* ScSnSe2I (space group I-4m2), [001] axis strained uniaxially by +1%: DFT (PBE) lattice constant a 4.477 Å, lattice constant c 17.12 Å, density 4.341 g/cm³, mean distance to the nearest neighbour 2.787 Å, shortest distance from Sc to its first shell of neighbours 2.611 Å, longest distance from Sc to its first shell of neighbours 2.611 Å
* TiNbRu4IrAl3 (space group Amm2), -1.5% biaxial strain in the (100) plane: r2SCAN meta-GGA lattice constant a 3.114 Å, lattice constant b 4.253 Å, lattice constant c 21.02 Å, density 9.763 g/cm³, mean distance to the nearest neighbour 2.553 Å, shortest distance from Ti to its first shell of neighbours 2.491 Å
* KLi2BN2 (space group I4/mmm), +1% biaxial strain in the (110) plane: DFT-LDA energy relative to the unstrained cell 0.927 meV/atom, mean in-plane stress, positive in tension 1.579 GPa
* InSb (space group P4/nmm): r2SCAN+rVV10 (remark: doubtful) density of states at the Fermi level 0.260 states/eV per atom, mean Fermi velocity 6.867 10⁵ m/s
* yavapaiite-type BaGeP2O8 (space group C2/m): HSE06@PBE calculated band gap 6.4 eV
* TiGeSiO6 (space group P2), ε_biax = -1% in the (001) plane: DFT (PBEsol) calculated smallest direct gap 4.361 eV
* SiSnGe2O8 (space group P2/m): DFT (PBEsol) formation energy -2.0 eV per atom
* rock-salt LaN, under biaxial strain of +3% in the (001) plane, other dimensions fixed: HSE06 hybrid DFT (remark: doubtful: the step to a band edge, which was taken from another method's bands, may not hold here) calculated smallest direct gap 0.879 eV
* Cu2AlGaO4 (space group P-3m1), -0.8% biaxial strain in the (10-10) plane: DFT (PBE) mean electron effective mass 0.53 electron masses
* Pb4GeSeTe4 (space group R3m): DFT (PBEsol) volume 31 Å³ per atom
* NaGaF4 (space group R-3m): DFT-LDA formation energy -2.8 eV per atom
* rock-salt MgS: DFT (PBEsol) formation energy -1.5 eV per atom [measured: formation enthalpy = -347 kJ/mol (298 K)]
* HfTiO4 (space group I41md): TPSS hole mass (harmonic mean over directions) 2.133 m_e
* Ba4PtO6 (space group R-3c): SevenNet-l3i5 (machine-learned potential) volume 18 Å³ per atom [measured: volume = 17.26 Å³/atom (diffraction)]
* SnSiC2 (space group P3m1), ε_biax = -2.25% in the (0001) plane: RPBE+D3 volume 13 Å³ per atom
* CaAl2Si2 (space group P-3m1), ε_biax = +2% in the (0001) plane: PBEsol+D3 volume 21 Å³ per atom [measured: unstrained CaAl2Si2 (P-3m1): volume = 21.11 Å³/atom (diffraction)]
* AlB2-type YB2, [1-100] axis strained uniaxially by +0.75%: DFT (PBE) density of states within about 0.2 eV of the Fermi level 0.313 states/eV per atom, mean Fermi velocity 6.145 10⁵ m/s
* Li8PbO6 (space group R-3): HSE06@PBE calculated band gap 3.8 eV
* WMoC (space group I-4m2), [110] axis strained uniaxially by -1.6%: DFT (PBEsol) volume 12 Å³ per atom
* BaFe2ZrO6 (space group P4/mmm): PW91 density of states within about 0.2 eV of the Fermi level 0.501 states/eV per atom, spin polarisation near the Fermi level -61.73 %
* In8P3As5 (space group Pm): WC (remark: doubtful: it includes the strain energy of another functional's geometry) formation energy -0.2 eV per atom
* Cd3Hf2SnO9 (space group P3m1): MACE-MPA-0 (machine-learned potential) lowest optical phonon at the zone centre (negative if imaginary) -237.5 cm⁻¹
* SiGe5N8 (space group Pm), [010] axis strained uniaxially by +1.6%: DFT (PBE) lattice constant a 8.007 Å, lattice constant b 3.128 Å, lattice constant c 8.025 Å, density 4.796 g/cm³, mean distance to the nearest neighbour 1.825 Å, shortest distance from N to its first shell of neighbours 1.746 Å
* HfZrTiS6 (space group R3): DFT-LDA (remark: doubtful: the gap is so narrow that the bands may be crossed or inverted) calculated band gap 0.1 eV
* La2Au4AgPb (space group R-3m): optB86b-vdW density of states within about 0.2 eV of the Fermi level 0.403 states/eV per atom
* Hf3ScTi4Si8 (space group Pm): DFT (PBEsol) lattice constant a 6.717 Å, lattice constant b 3.669 Å, lattice constant c 10.19 Å, density 6.589 g/cm³, mean distance to the nearest neighbour 2.512 Å, β of the conventional cell 90.14 °
* ZrNb7 (space group P2/m), under biaxial strain of -2.25% in the (100) plane, other dimensions fixed: DFT (PBEsol) mean distance to the nearest neighbour 2.745 Å, shortest distance from Nb to its first shell of neighbours 2.719 Å, longest distance from Nb to its first shell of neighbours 3.301 Å
* Ag3CoO3 (space group P4_2/mnm): PBE+U net magnetic moment 0.0 μB per atom
* LiAgS (space group F-43m): DFT (PBEsol) lattice constant a 5.898 Å, density 4.755 g/cm³, mean distance to the nearest neighbour 2.554 Å
* Zr2S3Se (space group P3m1): DFT-LDA mean electron effective mass 0.61 electron masses
* FeCoPt (space group C2/m), +1% biaxial strain in the (100) plane: MACE-MPA-0 (machine-learned potential) energy relative to the unstrained cell 2.713 meV/atom, mean in-plane stress, positive in tension 3.250 GPa
* TaVS5 (space group I4mm), at p = 1.5 GPa: PET-OMat-S (machine-learned potential) volume 31 Å³ per atom